GGA-PBEsol predicts that KRbCaZn2Se4 [Cm] has a shear modulus (VRH average) of 16.44 GPa, a Young's modulus (Voigt–Reuss–Hill average) of 41.17 GPa, a VRH Poisson's ratio of 0.252, a polycrystalline P-wave velocity of 3.423 km/s and a transverse elastic wave velocity in the polycrystal of 1.970 km/s. DD-r2SCANH predicts that BaO8SrW2 [I-4] has a calculated E_g (direct) of 7.715 eV. Measurements on InNbO6Sr2 (P21/c) find a volume of 13.36 Å³/atom (diffraction). vdW-DF2 predicts that InNbO6Sr2 [Fm-3m] has a V/N of 14.6 Å³/atom. r2SCAN+SOC gives ZrAu3 [I4/mmm] a heat of formation of -0.52 eV per atom. GGA-PBEsol gives GaHf4InN2 [P-6m2] a softest optical mode frequency at q = 0 (negative if unstable) of 54.65 cm^-1, a phonon-limited in-plane resistivity ρ_ab at 300 K of 21.59 μΩ cm, a phonon-limited electrical resistivity ρ_c at 300 K of 60.41 μΩ cm, a λ of 0.322 and a mean free path l_e of conduction electrons at 300 K of 7.826 nm. GGA-PBEsol predicts that KCd2InSe2S2 [Fmm2] has a heat of formation of -0.69 eV per atom. HSE06 gives GaH4InNa2 [Amm2] (uniaxial strain ∥ [001]: +2.4%, transverse dimensions constant) (remark: without LO-TO splitting) a highest Γ-point phonon frequency of 1636 cm^-1. r²SCAN gives BrCl5CsLiTe [P1] a theoretical density of 2.828 g/cm³, an avg. NN distance r_NN of 2.664 Å, an a-axis length of 6.570 Å, a unit cell dimension b of 6.756 Å, a cell length c of 7.928 Å and a mean separation ⟨d⟩ between chlorine and its 2 closest neighbors of 2.558 Å. PET-OMat-S (machine-learned potential) gives Li2AgAsS4 [I-42m] (remark: without LO-TO splitting) a highest Γ-point phonon frequency of 378 cm^-1. PET-MAD-S 1.6 (machine-learned potential) gives Al4GaIr5 [P4/mmm] a softest optical mode frequency at q = 0 (negative if unstable) of 57.36 cm^-1. Measurements on unstrained SiC (cubic, F-43m) find a smallest direct gap of 6.0 eV (300 K). GW (G₀W₀@HSE06) predicts that silicon carbide (SiC) [P3m1] (ε_biax = +3% in the (11-20) plane) has a calculated E_g (direct) of 4.042 eV. r²SCAN gives C4Mo3Nb5 [Cm] a mean separation ⟨d⟩ between molybdenum and its 3 closest neighbors of 2.130 Å and a mean separation ⟨d⟩ between niobium and its 3 closest neighbors of 2.179 Å. rSCAN predicts that Hf3S8W [P-6m2] (remark: doubtful: it includes the strain energy of another functional's geometry) has a heat of formation of -1.36 eV per atom. PET-MAD-S 1.6+D3(BJ) (machine-learned potential) predicts that AlGa3Ge2Rb4Si2 [Imm2] (+0.8% axial strain in the [001] direction) (remark: without LO-TO splitting) has a highest Γ-point phonon frequency of 439 cm^-1. LDA predicts that F6Ge4S [R3] (at 4.5 gigapascals) has a calculated energy gap of 2.36 eV. sX-LDA predicts that BaHNaO [P4/nmm] has a calculated E_g (direct) of 2.675 eV. r2SCAN+SOC predicts that SiSnTi4 [C2/m] has a calculated energy gap of 0.00 eV. GW (G₀W₀@HSE06) gives CsKH2S2 [Pm] (-1% biaxial strain in the (100) plane) a calculated E_g (direct) of 5.781 eV. GGA-PBEsol predicts that Ba2CsF5 [I4/mmm] has a softest optical mode frequency at q = 0 (negative if unstable) of -66.71 cm^-1, a mean electronic dielectric constant ε_∞ of 2.426, an isotropically averaged refractive index n(λ → ∞) of 1.558 and an extraordinary minus ordinary refractive index of -0.023. HSE06 gives Zn2GaAl [C2/m] (at 16 GPa) a density of states within about 0.2 eV of the Fermi energy of 0.253 states/eV per atom and a mean carrier speed at the Fermi energy of 15.23 10⁵ m/s. r²SCAN gives C4HfNbTi2 [P4mm] (at the lattice parameters of Ti2TaNbC4) a density of states within about 0.2 eV of the Fermi energy of 0.222 states/eV per atom. PET-OMat-S (machine-learned potential) predicts that AuCsSeTe2 [C2/c] has a K_0 of 11 GPa. GGA-PBEsol gives TaRhPtPd [I-4m2] a heat of formation of -0.61 eV per atom. GGA-PBEsol predicts that CsFr2I6K3 [C2/m] has a transverse elastic wave velocity in the polycrystal of 1.114 km/s and a Θ_D (elastic) of 100.6 K.